Computed values

Within HSEsol, Al3InN2P2 (space group No. 8) (on the lattice of InAl3N2As2) (remark: doubtful) is found to have a computed min. direct gap of 0.516 eV. Au4Cu (space group No. 139) was studied in PET-OMat-S (machine-learned potential) (remark: without LO-TO splitting), where its top zone-centre optical mode equals 183 cm-1. HfZrSnC (space group P-6m2) was studied in GGA-PBEsol, where its electron-phonon resistivity at 300 K equals 17.9 uOhm cm. Within GGA-PBEsol, Al4LaTi5 (space group No. 123) is found to have a heat of formation of -0.16 eV/atom. Within r²SCAN, ClF3PdRb2 (space group No. 38) is found to have a cell parameter a of 3.805 Å, a cell length b of 9.938 Å, a c lattice constant of 8.305 Å, a crystal density of 3.911 g cm⁻³ and a ⟨dNN⟩ of 2.270 Å. Within WC, NiRu (space group No. 221) (on the lattice of NiMn) is found to have a density of electronic states g(E) within roughly 0.2 eV on either side of the Fermi level of 1.253 states/eV per atom, an average band velocity magnitude at EF of 3.965 10⁵ m/s and a largest atomic spin magnetic moment of 0.000 μ_B. Within PET-OMat-S (machine-learned potential), NiPt2V (space group No. 123) is found to have a minimum optical phonon frequency ω_min at the Γ point (imaginary modes negative) of 88.08 cm-1. Within r2SCAN+SOC, AgLi2Sn (space group No. 216) is found to have an average volume per atom of 17.5 Å^3/atom. When it is measured, the volume is 17.58 Å³/atom (diffraction). Al6AuBa (space group No. 123) was studied in GGA-PBEsol, where its minimum optical phonon frequency ω_min at the Γ point (imaginary modes negative) equals 70.00 cm-1, its basal-plane ρe-ph at 300 K equals 13.15 uOhm cm, its c-axis resistivity due to electron-phonon scattering at 300 K equals 27.75 uOhm cm, its λep equals 0.272 and its electron mean free path λ (300 K) equals 14.29 nm. Within HSE06, CsTlCu2Br3Cl (space group P1) (-1.2% biaxial strain in the (001) plane) is found to have a computed min. direct gap of 4.002 eV. Within rVV10, HgSbS3 (space group Cmc21) is found to have a crystal density of 5.672 g cm⁻³, a ⟨dNN⟩ of 2.549 Å, a cell parameter a of 3.892 Å, a cell length b of 18.21 Å, a c lattice constant of 6.914 Å and an average distance from the Hg site to its 5 nearest neighbors of 2.898 Å. Within GGA-PBEsol, Cs2Rb2Li2BiSb (space group Pm) (remark: doubtful) is found to have a mean electronic dielectric constant ε∞ of 7.032 and a direction-averaged n(0) of 2.652. AlCu4Ti (space group No. 216) was studied in r²SCAN, where its crystal density equals 7.028 g cm⁻³, its ⟨dNN⟩ equals 2.532 Å, its cell parameter a equals 6.775 Å and its average distance from the Ti site to its 16 nearest neighbors equals 2.840 Å. Within GGA-PBEsol, Ba2GaSiZn2 (space group No. 187) (remark: without LO-TO splitting) is found to have a top zone-centre optical mode of 254 cm-1. Within GGA-PBEsol, Ir2Y3Zn (space group No. 123) (on the lattice of Y3Ir2Au) (remark: doubtful) is found to have a density of electronic states g(E) within roughly 0.2 eV on either side of the Fermi level of 0.521 states/eV per atom. L12 Pt3Ti (space group No. 221) (+2% uniaxial strain along [111]) was studied in EAM (force field) (remark: without LO-TO splitting), where its top zone-centre optical mode equals 244 cm-1. CuGe2Te3 (space group No. 44) was studied in GGA-PBEsol, where its average volume per atom equals 23.7 Å^3/atom. Within GGA-PBEsol, AuCa2Ga3 (space group No. 8) (-1.6% uniaxial strain along [001]) is found to have a minimum optical phonon frequency ω_min at the Γ point (imaginary modes negative) of 75.65 cm-1. InLaSe2 (space group No. 166) was studied in LDA, where its computed VBM–CBM gap equals 0.89 eV. O5RuW (space group No. 107) was studied in PET-OMat-S (machine-learned potential), where its average volume per atom equals 17.5 Å^3/atom. Within PET-OMAD-S (machine-learned potential), N3Sc2Sn (space group No. 71) is found to have a heat of formation of -1.17 eV/atom. Within HSE06, Ga4HgP4Te (space group No. 160) is found to have a computed VBM–CBM gap of 0.38 eV. Within TASK, Cs2PbTe4Zn2 (space group No. 12) (remark: doubtful) is found to have a CBM effective mass of 0.33 m₀. Within PBEsol+D3(BJ), AgF3Mg (space group No. 148) (remark: doubtful: it includes the strain energy of another functional's geometry) is found to have a heat of formation of -2.43 eV/atom. PbTa2 (space group No. 63) was studied in SG4, where its heat of formation equals 0.31 eV/atom. Within r2SCAN+SOC, AgCu4Ta (space group No. 216) is found to have a heat of formation of 0.11 eV/atom. LaMgPdSi2 (space group No. 119) was studied in MACE-MPA-0 (machine-learned potential), where its average volume per atom equals 19.5 Å^3/atom. Within GGA-PBEsol, MgNa2S4Si (space group No. 121) (remark: without LO-TO splitting) is found to have a top zone-centre optical mode of 508 cm-1. MgPb2SnSe3S (space group Pm) was studied in HSE06, where its heat of formation equals -0.71 eV/atom. Br6SeTl2 (space group No. 87) was studied in LDA, where its CBM effective mass equals 0.48 m₀. InAlGa2Se6 (space group Cm) was studied in rMS-RPBEl, where its heat of formation equals -0.51 eV/atom. Within rev-vdW-DF2, ordered MoGe0.25Sn0.75 (space group No. 187) is found to have a density of electronic states g(E) within roughly 0.2 eV on either side of the Fermi level of 0.672 states/eV per atom.